| Formula | Symmetry | Functional | Remark | Result | experiment |
|---|---|---|---|---|---|
| Os2GdNdP2O2 | P4mm | HSE | 4f levels left out | calculated bandgap 0.00 eV | - |
| iron antimonate (FeSbO4) | Cmmm | r2SCAN+U | - | mean atoms-in-molecules (AIM) basin volume for Fe 7.6 Å^3; mean atoms-in-molecules (AIM) basin volume for Sb 9.0 Å^3; mean atoms-in-molecules (AIM) basin volume for O 12.5 Å^3 | - |
| Ir2RuCo2 | P-3m1 | r²SCAN | - | bulk modulus B0 292 GPa | - |
| HgAg2SiTe2Se2 | Fmm2 | r2SCAN+rVV10 | - | bulk/shear modulus ratio 3.83; longitudinal elastic wave velocity (vl) 3.25 km s⁻¹; vt 1.43 km s⁻¹; mean sound velocity vm 1.62 km s⁻¹; Debye temperature (ΘD) 158 K; minimum lattice thermal conductivity κ_min 0.37 W/m·K | - |
| Sn2CaSrCl8 | P-1 | r2SCAN+rVV10 | - | volume per atom 29.4 Å3/atom | - |
| Ga3Rh4MgCa2 | P-4m2 | r²SCAN | - | imaginary part of the dielectric constant due to interband transitions at 3 eV 10; imaginary part of the dielectric constant due to interband transitions at 5 eV 3.7 | - |
| C18H12F4I2N2 | P-1 | r2SCAN+rVV10 | - | volume per atom 11.5 Å3/atom | volume 12.50 Å³/atom (296 K, diffraction) |
| Mg2La6Ca | C2/m | r²SCAN | - | G-modulus 16.2 GPa; Young modulus 40.4 GPa; ν 0.25; density ρ 4.79 g cm⁻³; modulus of hydrostatic compression 26.4 GPa; Ranganathan–Ostoja-Starzewski anisotropy index 1.1 | - |
| NH4Sb4F13 | I-4 | r²SCAN | - | energy spacing of the two uppermost valence bands 0.17 eV | - |
| RuPd2Pt8 | C2/m | r²SCAN | - | abs(m_spin) on Ru (SOC) 1.57 μB; abs(m_spin) on Pd (SOC) 0.19 μB; abs(m_spin) on Pt (SOC) 0.24 μB; spin contribution to the total magnetic moment with SOC 3.81 μB per formula unit | - |
| RuSc6Sb2 | P-62m | r²SCAN | - | wavelength of the dip in R(λ) 570 nm; reflectance R(λ_dip) 34 % | - |
| TiKRbCl6 | P312 | r2SCAN+rVV10 | - | ΔEf -2.08 eV per atom | - |
| barium hafnium sulfide (BaHfS3) | R-3c | HSE | - | calculated minimum direct band gap 1.99 eV; calculated E_gap with SO coupling 1.90 eV; calculated minimum direct band gap with spin-orbit coupling 1.90 eV | - |
| CdTl2SiTe4 | I-42m | r2SCAN+rVV10 | - | effective mass of electrons in the (001) plane 0.43 m₀; electron mass parallel to the c-axis 0.90 m₀ | - |
| Zr2NiAs | Amm2 | r²SCAN | - | As 4p orbital occupancy per atom 3.8; EF-referenced center of mass of the occupied As 4p partial DOS -4.30 eV | - |
| NiSmGe | Pnma | r²SCAN | - | volume per atom 18.4 Å3/atom | - |
| Fe2AgBr8 | C2/m | r2SCAN+U+rVV10 | - | mh* along b 2.0 m₀; hole mass 16° off [10−1] 13 m₀ | - |
| MnRb2Te2 | Ibam | r2SCAN+rVV10 | - | CBM effective mass 3.10 m₀ | - |
| K2BaPa2O7 | I4/mmm | r²SCAN | - | density of states effective mass for electrons 12 m₀; electron effective density of states (Nc) at 300 K 1.1e+21 per cm³; energy offset of the second conduction band from the first 0.00 eV; effective mass of holes 4.6 m₀; mh* (DOS) 4.1 m₀; VB effective density of states at 300 K 2.1e+20 per cm³ | - |
| BiAu2Mg | P4/mmm | r²SCAN | - | bare conduction-electron plasma energy Ep 6.73 eV; minimum Drude plasma frequency over polarization directions 6.46 eV; lowest plasmon energy ħω_pl 10.62 eV; plasmonic quality factor −ε1/ε2 at 633 nm 0.40; solar absorptance of an opaque sample 32 %; VLT (10 nm film) 16 % | - |
| C26H22MnN12 | P-1 | r2SCAN+rVV10 | - | ΔEf 0.03 eV per atom | - |
| Ru2LaGeN | Cmcm | r²SCAN | - | bulk modulus B0 172 GPa | - |
| Zn2Cu5Ce2 | R-3m | r²SCAN | - | electronic density of states at the Fermi level N(EF) 0.76 per eV per atom | - |
| RhRaLiF6 | P312 | r²SCAN | - | energy spacing of the two uppermost valence bands 0.00 eV | - |